Simulation summary

Formula	Symmetry	Case	Method	Bulk modulus [GPa]	experiment
B6Na	Pm-3m, No. 221	-	DFT (PBE)	134	-
Na3La2YGe3	Amm2	-	DFT (r2SCAN)	49	-
CeMg2C2	P-3m1	-	DFT (r2SCAN)	114	-
Au2CaGe2La	P-3m1, No. 164	-	DFT (r2SCAN)	72	-
B2BeNa2O5	C2/c, No. 15	-	DFT (r2SCAN)	64	-
Pt3Sn7Bi2	P3m1	-	DFT (r2SCAN)	77	-
InOF	Fddd	-	DFT (PBE)	135	-
Al5B20Sc2Y3	C2/m, No. 12	-	DFT (r2SCAN)	186	-
S3ScTm	Pnma, No. 62	-	DFT (PBE)	75	-
SbTeTh2	R-3m, No. 166	-	DFT (r2SCAN)	83	-
ClCu2H3O3	P21/m, No. 11	-	r2SCAN+rVV10	50	-
Ag2KSiTe4	I-42m, No. 121	-	DFT (r2SCAN)	30	-
La4Mg3Sc	Cmmm, No. 65	-	DFT (PBE)	35	-
B2Cr2Si	Cmmm, No. 65	-	DFT (r2SCAN)	291	-
cristobalite-like AsBO4	-	-	DFT (PBE)	53	bulk modulus 49 GPa (powder, high-pressure X-ray diffraction)
AgScTe6Ti2	P-31m, No. 162	-	r2SCAN+rVV10	43	-
Co2O6ScTm	Pmn21, No. 31	-	DFT (PBE)	208	-
LaIr5	P6/mmm	-	DFT (r2SCAN)	240	-
AsCrNi	P-62m, No. 189	without spin polarization	DFT (r2SCAN)	208	-
MnSi4V	P4/mmm, No. 123	without spin polarization	DFT (PBE)	184	-
GaIr3Se5	Pmn21	-	r2SCAN+rVV10	145	-
Mg2PdSr	Cmcm, No. 63	-	DFT (r2SCAN)	38	-
CGd2La4Pb2	I4/mmm, No. 139	-	r2SCAN+rVV10	50	-
WB4	P63/mmc	-	DFT (PBE)	295	WB4 (hexagonal hP10, P63/mmc): bulk modulus 262.5 GPa (single crystal, 295 K, single-crystal X-ray diffraction under pressure to 54 GPa)